## Na3AlF6 [Fm-3m]
r²SCAN results
volume: 12.2 Å³ per atom
expt.: Na3AlF6 (P21/c): volume 11.74 Å³/atom (diffraction)